First-principles data

According to WC, NiCu [P-6m2] (remark: doubtful) has a magnetization M of 0.1 μB per atom. According to LDA, 2H-VSe$_2$ (lattice fixed to that of TaSe$_2$) has a largest local spin magnetic moment μ$_{spin}$ of 0.748 μB. At the PET-OMat-S (machine-learned potential) level, copper manganese bismuth selenide (CuMn$_2$BiSe$_4$) [Cm] (-2% uniaxial strain parallel to [010]) shows a cell volume per atom of 26 Å3/atom. According to LDA, Co1 Ge1 Ni1 Si1 [Pmm2] has an E$_{form}$ of -0.4 eV per atom. According to PET-MAD-S 1.6 (machine-learned potential), Ru$_3$Ir intermetallic [Pmm2] (ε$_{biax}$ = -0.75% in the (010) plane) has a cell volume per atom of 14 Å3/atom. At the HSE06@PBE level, ordered MgGe$_{0.5}$Si$_{0.5}$O$_3$ [R3] (ε$_{biax}$ = -3.6% in the (0001) plane) shows a calculated band gap of 7.2 eV. According to PET-OMat-S (machine-learned potential), MoP [I41md] has a shear modulus (VRH average) of 112.7 GPa, a Young's modulus (Voigt–Reuss–Hill average) of 286.8 GPa, a C$_{11}$ of 369.9 GPa, a C$_{12}$ of 158.0 GPa, a C$_{13}$ of 134.1 GPa and a C$_{33}$ of 312.1 GPa. According to PBE, a two-dimensional crystal of As1 Sb1 Se1 Te2 (remark: without LO-TO splitting) has an ω$_{max}$(Γ) of 197 cm⁻¹. At the PBEsol level, Nb5Ti3N8 [P2/m] (-3% uniaxial strain along [010]) (remark: doubtful: the average over energy may be far from the value at the Fermi level itself, and can even change the other way) shows an electronic density of states near the Fermi level (within about 0.4 eV) of 0.444 states/eV per atom. According to SevenNet-l3i5+D3(BJ) (machine-learned potential), Cu2 I6 Li1 Sb1 [P4/m] has a cell volume per atom of 35 Å3/atom. According to PET-OMat-S (machine-learned potential), ordered MgBeTe$_{0.5}$Se$_{1.5}$ [R3m] has a bulk modulus K of 49 GPa. At the PBE0@PBE level, cubic Li$_3$Bi (ε$_{biax}$ = -1.2% in the (001) plane) shows a calculated band gap of 1.4 eV. In experiments on unstrained Li3Bi (Fm-3m), the band gap is 0.7 eV (thermal gap). According to PBE, Hf3TiW8 [R3m] (+0.8% uniaxial strain along [0001]) has a unit-cell parameter a of 5.350 Å, a c of 26.49 Å, a crystallographic density D$_x$ of 15.59 g/cm³, a mean distance to the closest neighbouring atom of 2.831 Å, a d$_{min}$(W–first shell) of 2.672 Å and a distance from tungsten to the furthest atom in its first coordination sphere of 2.704 Å. According to PBE, ordered Rb$_{0.5}$K$_{0.5}$CuO$_2$ [Amm2] has a calculated band gap of 0.9 eV. According to SevenNet-0 (machine-learned potential), potassium fluoride (KF) [Fm$\bar{3}$m] has a cell volume per atom of 20 Å3/atom. Experiment gives it a volume of 19.11 Å³/atom (diffraction). At the PBEsol level, a two-dimensional crystal of tungsten rhenium molybdenum oxide (W$_2$ReMoO$_8$) shows an electronic density of states near the Fermi level (within about 0.2 eV) of 0.338 states/eV per atom. According to PET-OMat-S (machine-learned potential), Eu$_6$ZnIn intermetallic [P$\bar{6}$m2] has a cell volume per atom of 34 Å3/atom. At the PBE level, ordered Hf$_{0.5}$Zr$_{0.5}$GeO$_4$ [Pm] shows a crystallographic density D$_x$ of 6.301 g/cm³, a mean distance to the closest neighbouring atom of 1.851 Å, a unit-cell parameter a of 5.618 Å, a length of lattice vector b of 3.718 Å, a c of 7.020 Å and a conventional-cell β of 102.6 degrees. At the PBEsol level, silver bromide (AgBr) [F$\bar{4}$3m] shows a cell volume per atom of 29 Å3/atom. Experiment gives AgBr (Fm-3m) a volume of 24.07 Å³/atom (diffraction). According to GFN1-xTB (tight binding), ordered AlP$_{0.25}$As$_{0.75}$ [Amm2] (remark: without LO-TO splitting) has an ω$_{max}$(Γ) of 393 cm⁻¹. According to PBEsol, hafnium nitride (HfN) [P6$_3$/mmc] has a cell volume per atom of 12 Å3/atom. In the lab, HfN (Fm-3m) shows a volume of 11.53 Å³/atom (diffraction). According to PBE, thortveitite-type Mn$_2$V$_2$O$_7$ (+1.2% uniaxial strain parallel to [010]) has a magnetization M of 0.9 μB per atom. According to PET-OMat-S (machine-learned potential), cubic CoSe$_2$ [Pa$\bar{3}$] has an E$_{form}$ of -0.3 eV per atom. As measured, it has a formation enthalpy of -92.5 kJ/mol, or -0.32 eV/atom (298.15 K, from cell measurements at 343 to 431 K, electrochemical cell). At the PBEsol level, lead silicide (Pb$_3$Si) [R3m] shows an E$_{form}$ of 0.4 eV per atom.